First-principles data

Experiment gives CaCO3 (Pnma) a volume of 11.35 Å³/atom (diffraction). calcium carbonate (CaCO₃) (Pnma) was studied in PET-MAD-S 1.6 (machine-learned potential), where its V/N equals 12.5 Å³ per atom.
Within DFT-r2SCAN, Ta₃VN₄O₄ (Cm) is found to have a mean bond length between the V site and its 6 nearest neighbours of 1.994 angstrom.
In₂Ga₃AlSb₆ (Cm) was studied in SevenNet-l3i5 (machine-learned potential), where its Hill-averaged shear modulus G_H equals 15.80 GPa, its VRH Young's modulus equals 40.91 GPa, its Poisson's ratio (Voigt–Reuss–Hill average) equals 0.294, its estimated Vickers hardness (empirical correlation) equals 2.386 GPa, its polycrystalline longitudinal elastic wave velocity v_l equals 3.247 km s⁻¹ and its transverse sound velocity v_t of the polycrystalline aggregate equals 1.752 km s⁻¹.
Within DFT-PBEsol, ScIn₃O₆ (R32) (ordered, space group R32, 38% unlike pairs) (remark: doubtful: it includes the strain energy of another functional's geometry) is found to have an E − E(R3 ordering) of -0.157 meV atom⁻¹.
Li₂TaNbO₆ (Fm3̄m) was studied in revTPSS, where its V/N equals 12.3 Å³ per atom.
SnSiO₄ (P2) (uniaxial strain ∥ [010]: +2%) was studied in DFT-PBEsol, where its V/N equals 14.2 Å³ per atom.
Al4PAs2Sb (Pmm2) was studied in DFT-PBE, where its calculated E_gap equals 0.94 eV.
B1 magnesium sulfide (under biaxial strain of +2% in the (001) plane, other dimensions fixed) was studied in DFT-PBE, where its m_h* (harmonic average over directions) equals 0.528 m0.
Na₆TiVO₇ (Pc) was studied in DFT-r2SCAN, where its maximum site-projected spin moment equals 0.890 Bohr magnetons.
normal spinel magnesium indium oxide (pressure: 1.5 GPa) was studied in HSE06@PBE, where its calculated E_gap equals 3.51 eV.
Experimentally, CoF2 (P42/mnm) has an ordered moment of 2.57 μB (rutile, powder, for Co, neutron diffraction). Within DFT-PBEsol, rutile cobalt(II) fluoride is found to have a maximum site-projected spin moment of 2.626 Bohr magnetons.
indium monotelluride (InTe) (I4/mcm) was studied in MACE-MPA-0 (machine-learned potential) (remark: without LO-TO splitting), where its highest phonon wavenumber at q = 0 (without LO–TO splitting) equals 179 cm⁻¹.
Within DFT-PBE, HfZr₂Ta₂N₅ (R3̄m) (remark: doubtful: it includes the strain energy of another functional's geometry) is found to have a formation energy per atom of -1.40 eV/atom.
Within PET-MAD-S 1.6 (machine-learned potential), InGaAl₈As₁₀ (Cm) is found to have a V/N of 23.4 Å³ per atom.
Experimentally, InP (P63mc) has a band gap of 1.42 eV (nanostructure, 300 K, photoluminescence). WZ indium phosphide (pressure: 1.5 GPa) was studied in HSE06@PBE, where its calculated lowest direct bandgap equals 1.289 eV.
Within SCAN, MoNbN₂ (P4/mmm) (same cell size and shape as HfNbN₂) is found to have a magnetization M of 0.21 Bohr magnetons per atom.
In experiments on ErAl2 (Fd-3m), the saturation moment per atom is 2.35 μB. cubic Laves phase erbium dialuminide was studied in DFT-PBE, where its magnetization M equals 0.85 Bohr magnetons per atom.
Within HSE06+D3(BJ), an isolated sheet of lead selenide (PbSe) (remark: doubtful) is found to have a conduction band minimum below the vacuum level of 4.36 eV.
Within DFT-r2SCAN, Y₂In₃AlN₆ (Amm2) is found to have a mass density of 6.836 g/cm^3, an average nearest-neighbour interatomic distance of 2.186 angstrom, a lattice parameter a of 4.735 angstrom, a lattice constant b of 4.728 angstrom, a c-axis length of 13.74 angstrom and a mean bond length between the Y site and its 6 nearest neighbours of 2.375 angstrom.
As measured, Mg2Si (Fm-3m) has a volume of 21.34 Å³/atom (diffraction). antifluorite magnesium silicide was studied in CHGNet 0.3.0 (machine-learned potential), where its V/N equals 21.5 Å³ per atom.
Within DFT-PBE, Na₂FBr (Pmmn) (-0.8% (100) biaxial strain) is found to have a lattice parameter a of 3.695 angstrom, a lattice constant b of 5.638 angstrom, a c-axis length of 7.687 angstrom, a mass density of 3.005 g/cm^3, an average nearest-neighbour interatomic distance of 2.501 angstrom and a shortest bond length from Na to its first coordination sphere of 2.340 angstrom.
Sr₂RuSnO₆ (I4/m) (+2.4% strain along [100], no Poisson relaxation) was studied in DFT-PBE (remark: not the ground state), where its average nearest-neighbour interatomic distance equals 2.144 angstrom, its shortest bond length from O to its first coordination sphere equals 1.975 angstrom and its longest center-to-vertex distance in the O coordination polyhedron equals 2.122 angstrom.
HfTiSi2 (Pmn21) was studied in DFT-PBE, where its V/N equals 16.1 Å³ per atom.
In experiments on unstrained SiC (cubic, F-43m), the smallest direct gap is 6.0 eV (300 K). 10H-SiC (P3m1) (+2% uniaxial strain along [0001], other dimensions held) was studied in HSE06@PBE, where its calculated lowest direct bandgap equals 4.152 eV.